Computed values

1. hcp magnesium [P63/mmc]: EAM (force field) volume 23 Å³ per atom [measured: volume 23.24 Å³/atom (diffraction)]